Computed values

Crystal  Symmetry  System  Theory  Calculated widest gap near the Fermi level [eV]  Calculated gap between filled and empty levels [eV]  observed
InGaAlAs$_3$  Imm2  -  PBE0  1.946  1.946  -
SnSSe  P3m1  neutral S vacancy (site 2 of 2), 24-atom cell  HSE06@PBE  1.095  1.095  SnSSe (alloy, P-3m1): band gap = 1.59 eV (nanostructure, diffuse reflectance)